[PET-OMat-S (machine-learned potential)] NiRu (#123): V/N = 12 Å³/atom
[DFT (PBEsol)] ordered K0.5Na0.5Li3PbO4 (#1): V/N = 12 Å³/atom
[DFT (PBE)] HfSn3O8 (#71): V/N = 13 Å³/atom
[DFT (PBEsol)] ordered Ga0.5Al0.5N (#166): V/N = 9 Å³/atom
[DFT (PBE)] cubic zinc selenide: V/N = 24 Å³/atom [measured: volume = 22.55 Å³/atom (diffraction)]
[r2SCAN meta-GGA] Ga6P2As3Sb (#8): V/N = 23 Å³/atom
[PET-OMat-S (machine-learned potential)] ordered Sn0.5Si0.125Ge0.375 (#8): V/N = 29 Å³/atom
[PET-OMat-S (machine-learned potential)] rock-salt tin(II) telluride: V/N = 33 Å³/atom [measured: volume = 31.11 Å³/atom (diffraction)]